Zr3HfS8 [Pm, No. 6]
functional: PBEsol
CBM effective mass: 0.31 m₀

AlInCu2Te4 [I-4, No. 82], uniaxial strain ε = +1.2% along [110]
functional: PBEsol
cell volume per atom: 28 Å³ per atom

Ni4Al2BiSb [Pm], -0.5% uniaxial strain along [001]
functional: AM05
N(E) within ~0.2 eV of E_F: 0.470 states/eV per atom
ΔE vs. the undeformed cell: 0.099 meV/atom
uniaxial stress (+ tensile, − compressive): -0.429 GPa

MoNb5C3N3 [P3m1, No. 156]
functional: PBEsol
N(E) within ~0.4 eV of E_F: 0.429 states/eV per atom

V2CaBaO6 [P4/mmm, No. 123], ferromagnetic
functional: PBE
remark: doubtful
maximum local spin moment: 0.260 μB

double perovskite OsLiBa2O6
functional: PBE
cell volume per atom: 14 Å³ per atom
experiment: volume = 13.31 Å³/atom (diffraction)

MoSTe [R3m, No. 160], at a pressure of 1 GPa
functional: PBE+D2
harmonic mean of the directional hole effective masses: 0.853 m₀

In6As5Sb [P3m1, No. 156], (11-20) biaxial strain, ε = -1.5%
functional: PBEsol
a: 4.322 Å
c: 21.05 Å
calculated density: 5.704 g/cm3
mean nearest-neighbour (NN) spacing: 2.627 Å
d_min(Sb–first shell): 2.737 Å
d_max from Sb to its first coordination shell: 2.791 Å